Compound, Symmetry, Theory, Remark, Result, expt.
monoclinic Mo4O15Y2, "P21/c, monoclinic", HSE06+D3, D3 may have made this false, atomic volume 15.4 Å³ per atom, "volume = 15.79 Å³/atom (293 K, diffraction)"
zinc blende gallium nitride, "F-43m, cubic", DFT (LDA), -, TO phonon frequency at Γ 553 cm^-1, "zone-centre TO phonon = 555 cm⁻¹ (zincblende, 298 K, Raman)"